Computed values

C5 Si3 Ta2 (R3m)
functional: DFT (PBEsol)
enthalpy of formation: 0.28 eV per atom

Cr3 Li1 O8 (Pnnm), +2% uniaxial deformation along [001], cell otherwise fixed
functional: DFT (PBEsol)
remark: not the ground state
net magnetization: 0.25 Bohr magnetons per atom

AlSb (F-43m), +3% biaxial strain in the (111) plane
functional: DFT (PBE)
volume per atom: 31.8 Å³/atom
experimental value: unstrained AlSb (F-43m): volume 28.86 Å³/atom (diffraction)

Ge2 Sb1 Te5 V1 (P3m1)
functional: PBE+D2
DOS within ~0.2 eV of E_F: 0.443 states/eV per atom
spin polarization ratio near the Fermi energy: 89.91 %
maximum local spin moment: 2.106 Bohr magnetons

CuPt-ordered InGaSb₂, (0001) biaxial strain, ε = +2%
functional: DFT (PBEsol)
strain-induced change in total energy: 6.894 meV per atom
mean in-plane normal stress in the tension-positive convention: 1.752 GPa

Ag1 Au1 O2 (P3̄m1)
functional: DFT (PBEsol)
cell parameter a: 3.312 Å
cell length c: 5.633 Å
density: 10.46 g/cc
⟨d_NN⟩: 2.291 Å

SnGe3Se4 (Pm), +1.12% shear strain between [010] and [001]
functional: DFT-LDA
m_e*: 0.17 m0

Ga2 In1 P3 (I4̄m2), -2.4% axial strain in the [100] direction
functional: HSE06@PBE
calculated E_gap: 1.89 eV

Ba2 O6 Ti1 Zr1 (P4mm)
functional: MACE-MPA-0 (machine-learned potential)
volume per atom: 14.3 Å³/atom

Se1 Sn2 Te1, 2D sheet, lattice fixed to that of Ge₂SeTe
functional: DFT-LDA
remark: doubtful: the cells may differ in a second way, such as a distortion that only some of them made, so their differences needn't come from the stated change
work function φ: 3.86 eV

Al1 Mo6 Pt1 (Pm3̄), +3% axial strain in the [110] direction
functional: EAM (force field)
volume per atom: 16.4 Å³/atom

HfPtS2Se2 (Pm), -3% uniaxial strain along [010], other dimensions held
functional: HSE06@PBE
calculated E_g^dir: 1.088 eV